First-principles data

Task: estimate the DFT (LDA) result for HfSnO4 [P2/c] (same cell size and shape as HfTiO4).
Answer: calculated min. direct gap 3.689 eV

Task: estimate the mBJ result for GeO2 [Cc] (+1.5% (001) biaxial strain, out-of-plane dimension fixed).
Answer: calculated min. direct gap 5.913 eV
In experiments on unstrained GeO2 (rutile, P42/mnm), the band gap is 4.68 eV (10 K, optical absorption).

Task: estimate the DFT-PBEsol result for ordered Mg0.4Zn0.6S [R3m].
Answer: calculated min. direct gap 2.286 eV

Task: estimate the PW91 result for MgCdZn3S5 [R3m].
Answer: calculated min. direct gap 1.706 eV

Q: What does PBE+D3 give for ordered Mg0.25Zn0.75O [Pm] (shear strain of +3% between the [100] and [001] directions)?
A: The calculated min. direct gap is 1.261 eV.
Experimentally, Mg0.25Zn0.75O (alloy, P63mc) has a band gap of 3.83 eV (film, optical absorption).

Task: estimate the DFT-HSE06 result for ordered Ga0.5Al0.5As [P3m1].
Answer: calculated min. direct gap 1.578 eV

Task: estimate the GW (G0W0@PBE) result for ordered Ga0.5Al0.5N [P3m1] (+1.5% (11-20) biaxial strain).
Answer: calculated min. direct gap 3.748 eV

Q: What does HSE06@PBE give for trigonal Mg3As2 (-1% (10-10) biaxial strain)?
A: The calculated min. direct gap is 1.661 eV.
In the lab, unstrained Mg3As2 (cubic, Ia-3) shows a band gap of 2.6 eV.

Task: estimate the GLLB-SC result for BiScO3 [P4mm] (at 8 GPa).
Answer: calculated min. direct gap 4.034 eV

Q: What does HSE06@PBE give for W2Mo2STe7 [Pm] (ε_[100] = -2%, uniaxial)?
A: The calculated min. direct gap is 1.264 eV.

Q: What does DFT (LDA) give for Mo4SSeTe6 [P3m1] (-0.8% biaxial strain in the (0001) plane) (remark: doubtful: the gap is so narrow that the bands may be crossed or inverted)?
A: The calculated min. direct gap is 0.596 eV.

Q: What does HSE06@PBE give for NaZnHBr2 [Pmmm] (pressure: 5 GPa)?
A: The calculated min. direct gap is 3.465 eV.